{"compound": "In₅Ga₃N₈", "space_group": "Cm", "method": "r2SCAN+rVV10", "formation energy [eV/atom]": -0.30}
{"compound": "KNaSe₆At₂", "space_group": "R3", "method": "LAK", "calculated direct band gap [eV]": 1.329}
{"compound": "SrCaPt₃Zn", "space_group": "R3m", "method": "r2SCAN", "cell length a [Å]": 5.624, "cell parameter along the c axis [Å]": 12.56, "density ρ [g/cm^3]": 11.27, "average nearest-neighbor distance [Å]": 2.789, "minimum first-shell distance around Sr [Å]": 3.100, "distance from strontium to the furthest atom in its first coordination sphere [Å]": 3.409}
{"compound": "NaAgSe", "space_group": "Cmme", "method": "TASK", "m_e* [m₀]": 0.50}
{"compound": "InAl₂Sb₃", "space_group": "Imm2", "method": "LDA", "calculated electronic band gap [eV]": 0.86}
{"compound": "BaAu₂SnTe₂Se₂", "space_group": "C2", "method": "PBEsol", "remark": "doubtful: it relaxed to a cell whose proportions differ from the given one's by over 8%", "elastic Debye temperature θ_D [K]": 127.7}
{"compound": "NaICl", "space_group": "P1", "method": "r2SCAN", "frequency of the lowest Γ-point optical mode (negative values denote imaginary frequencies) [cm⁻¹]": 21.39, "relative permittivity ε_r (electronic contribution, averaged over directions)": 3.341, "directionally averaged long-wavelength refractive index": 1.828}
{"compound": "Li₃SbS₄ (lithium thioantimonate)", "space_group": "I4̄2m", "method": "r2SCAN", "volume per atom [Å^3/atom]": 21.8}
{"compound": "Ni₃PdAg", "space_group": "C2/c", "method": "r2SCAN", "density ρ [g/cm^3]": 10.02, "average nearest-neighbor distance [Å]": 2.542, "cell length a [Å]": 4.513, "cell parameter along the b axis [Å]": 13.38, "cell parameter along the c axis [Å]": 4.526, "β (conventional cell) [degrees]": 108.8}
{"compound": "Bi₂SeO₆", "space_group": "Ccce", "method": "evGW@r2SCAN", "calculated direct band gap [eV]": 3.929}
{"compound": "BaGeTeO₆", "space_group": "P6̄c2", "method": "HSE06", "calculated electronic band gap [eV]": 4.91}
{"compound": "ZnSe", "space_group": "P63/mmc", "experiment": "ZnSe (F-43m): formation enthalpy -159.1 kJ/mol (298 K)", "method": "RPA@r2SCAN", "formation energy [eV/atom]": -0.60}
{"compound": "chalcopyrite silver gallium diselenide", "space_group": "I4̄2d", "system": "uniaxially strained by +0.8% along [110]", "method": "PBEsol", "E_strain [meV/atom]": 0.274, "uniaxial stress σ (positive in tension) [GPa]": 0.452}
{"compound": "FeB-type HfSi", "space_group": "Pnma", "method": "PBEsol", "elastic Debye temperature θ_D [K]": 405.4}
{"compound": "Ta₃NbAs₄", "space_group": "C2", "method": "PBEsol", "volume per atom [Å^3/atom]": 17.1}
{"compound": "TaAu₂Cu", "space_group": "P4/mmm", "method": "PET-OMat-S (machine-learned potential)", "elastic stiffness c44 [GPa]": 78.78, "Poisson's ratio (Voigt–Reuss–Hill average)": 0.364, "v_L (polycrystal) [km/s]": 3.638, "aggregate shear-wave velocity V_S [km/s]": 1.683, "elastic Debye temperature θ_D [K]": 222.8}
{"compound": "K₂AcAlSe₄", "space_group": "P2/m", "method": "MACE-MPA-0 (machine-learned potential)", "bulk modulus K [GPa]": 34}
{"compound": "In₂Al₄N₃As₃", "space_group": "P3m1", "method": "HISS", "volume per atom [Å^3/atom]": 17.6}
{"compound": "Cu₂CdSiO₄", "space_group": "C2/m", "method": "PBE0", "bulk modulus K [GPa]": 150}
{"compound": "TiCuAl₂", "space_group": "Imm2", "system": "cell parameters taken from CoCuAl₂", "method": "r2SCAN", "remark": "without LO-TO splitting", "top zone-centre optical mode [cm⁻¹]": 514}
{"compound": "MgSc₂Ir", "space_group": "Fm3̄m", "method": "r2SCAN", "electron-phonon coupling constant λ": 0.484, "mean free path l_e of conduction electrons at 300 K [nm]": 3.013}
{"compound": "bcc sodium", "system": "biaxially strained by -1.5% in the (111) plane", "experiment": "unstrained Na (Im-3m): plasma energy 5.7 eV (by fitting optical data), plasma energy 5.91 eV (from optical plasma edge, core polarisation neglected); unstrained Na (bcc, Im-3m): plasma energy 5.71 eV (optical)", "method": "PBEsol", "density of states N(E) averaged over approximately E_F ± 0.2 eV [states/eV per atom]": 0.454, "⟨v_F⟩ [10⁵ m/s]": 10.73, "orientationally averaged unscreened plasma frequency [eV]": 6.081, "intraband plasma frequency ω_p (E ∥ ab) [eV]": 6.083, "Drude ħω_p (c-axis component) [eV]": 6.075, "directionally averaged resistivity–mean free path product [10⁻¹⁶ Ω m²]": 13.79}
{"compound": "LaSBr (lanthanum sulfide bromide)", "space_group": "P4/nmm", "method": "rVV10", "remark": "without LO-TO splitting", "top zone-centre optical mode [cm⁻¹]": 253}
{"compound": "BSeCl", "space_group": "Amm2", "method": "LDA", "frequency of the lowest Γ-point optical mode (negative values denote imaginary frequencies) [cm⁻¹]": 64.61}
{"compound": "BaAlIn₃", "space_group": "I4mm", "system": "cell parameters taken from BaMgIn₃", "method": "PBEsol", "basal-plane resistivity due to electron-phonon scattering at 300 K [μΩ-cm]": 19.47, "300 K lattice-scattering resistivity along c [μΩ-cm]": 43.00, "electron-phonon coupling constant λ": 0.352, "mean free path l_e of conduction electrons at 300 K [nm]": 10.31}
{"compound": "Ca₂SeH₂", "space_group": "P3̄m1", "method": "BEEF-vdW", "elastic stiffness c13 [GPa]": 26.03, "elastic stiffness c33 [GPa]": 85.50, "elastic stiffness c44 [GPa]": 33.48, "Poisson's ratio (Voigt–Reuss–Hill average)": 0.215, "v_L (polycrystal) [km/s]": 5.369, "aggregate shear-wave velocity V_S [km/s]": 3.234}
{"compound": "YInBr₆", "space_group": "C2", "method": "LDA", "ΔH_mix relative to InBr₃ (C2/m) and YBr₃ (C2/m) [meV/atom]": 14.54, "shear modulus (VRH average) [GPa]": 7.60, "VRH-averaged elastic modulus E [GPa]": 19.48, "highest phonon frequency at q = 0 for the cell used in the calculation [cm⁻¹]": 219.5, "Poisson's ratio (Voigt–Reuss–Hill average)": 0.282}
{"compound": "Ti₃TaIn₂", "space_group": "P4/mmm", "system": "at 7.5 GPa", "method": "HSE06", "remark": "without LO-TO splitting", "top zone-centre optical mode [cm⁻¹]": 274}
{"compound": "GeSi5", "space_group": "P3m1", "system": "at 1.5 GPa", "method": "TASK", "calculated electronic band gap [eV]": 0.98}
{"compound": "LaNiCu2", "space_group": "R-3m", "system": "on the lattice of SrNiCu2", "method": "HSE06", "calculated electronic band gap [eV]": 0.00}
{"compound": "AgInGa₄S₄Se₄", "space_group": "P4̄2m", "system": "shear strain of +2.25% between the [110] and [001] directions", "method": "LDA", "E_strain [meV/atom]": 0.772, "shear stress component [GPa]": 0.485}
{"compound": "Cs₂CdZnF₆", "space_group": "Fm3̄m", "method": "PBEsol", "Poisson's ratio (Voigt–Reuss–Hill average)": 0.307, "v_L (polycrystal) [km/s]": 4.389, "aggregate shear-wave velocity V_S [km/s]": 2.316, "elastic Debye temperature θ_D [K]": 304.9}